First-principles data

Crystal; Space group; System; Theory; Remark; Result; measured
In3Al2P4As; C2; (100) surface, 4.5 Å film; HSE06; doubtful: it includes the strain energy of another functional's geometry; surface energy γ 1.05 J/m²; -
Zn₂CaSb₂; #38; (110) face, t_film = 12.2 Å; HSE06; doubtful: the cells may differ in a second way, such as a distortion that only some of them made, so their differences needn't come from the stated change; calculated lowest direct bandgap 0.965 eV; bulk Zn2CaSb2 (P-3m1): band gap = 0.26 eV (polycrystal, thermal gap from the Seebeck maximum)